Computed values

- ClI8Pa2 (C2/m): HSE06 calculated least direct gap 0.77 eV
- Cl8HgMn2Pb (P2/m): HSE06 calculated least direct gap 3.35 eV, calculated band gap with spin-orbit coupling 3.08 eV
- Cl6I2Rb3U (C2/m): HSE06 calculated least direct gap 1.69 eV
- alpha-AlH3: HSE06 calculated least direct gap 3.59 eV, calculated band gap with spin-orbit coupling 3.46 eV; vs experiment: optical gap 3.72 eV (powder, UV-vis diffuse reflectance absorption edge)